Calculated properties

When chalcopyrite MgGeAs2 is calculated with rev-vdW-DF2, the net moment is 0.00 μB per atom.
When Cu2AuGe [Cmmm, no. 65] is calculated with r2SCAN meta-GGA, the density is 10.54 g/cm³, the energy above competing phases is 32 meV/atom, the cohesive energy is 3.78 eV/atom and the states at Fermi level is 0.24 per eV per atom.
When Ca2PbSnTeSe3 [Pmmm, no. 47] is calculated with r2SCAN meta-GGA, the density is 5.52 g/cm³, the energy above competing phases is 77 meV/atom, the cohesive energy is 3.84 eV/atom and the states at Fermi level is 0.00 per eV per atom.
We ran r2SCAN meta-GGA on Ga2B3 [Cmmm] and found that its energy of formation is 0.30 eV per atom.
When Ca3Fe3As5P [P-1, no. 2] is calculated with r2SCAN meta-GGA, the density is 4.86 g/cm³, the energy above competing phases is 19 meV/atom, the cohesive energy is 3.93 eV/atom and the states at Fermi level is 0.02 per eV per atom.
We ran r2SCAN meta-GGA on La5V14Al12 [P-4m2] and found that its energy of formation is -0.18 eV per atom.
We ran derived from a Pourbaix diagram (r2SCAN+U, with tabulated energies of ions and oxides) on 2H-BaMnO3 [P63/mmc, no. 194] and found that its largest driving force per Mn atom to decompose in water at pH 14 from 0.6 to 1.5 V is 0.70 eV.
When PrMn2GeSi [I4mm, no. 107] (double counting: fixed, kelvin: 600) is calculated with r2SCAN+DMFT at 600 K with a fixed double counting (remark: 4f levels left out), the magnetic ions' share of the states at the poorer edge of the gap by DMFT, taken as 0 if there is no gap or a wide band sets it is 0.00 %.